Computed values

S in #65 was studied in r2SCAN, where its volume per atom equals 17.0 Å3/atom. Experimentally, S (Fddd) has a volume of 25.78 Å³/atom (diffraction).
Within PBE+D3(BJ), Sn4SSe5Te2 in #156 ((0001) in-plane biaxial strain of +1%) is found to have a volume per atom of 26.6 Å3/atom.
Within PBE, LaErPAs in R3m (+0.5% uniaxial strain along [0001]) is found to have a volume per atom of 26.2 Å3/atom.
SiGe3 in #115 ((001) in-plane biaxial strain of +1.2%) was studied in LDA, where its volume per atom equals 21.5 Å3/atom.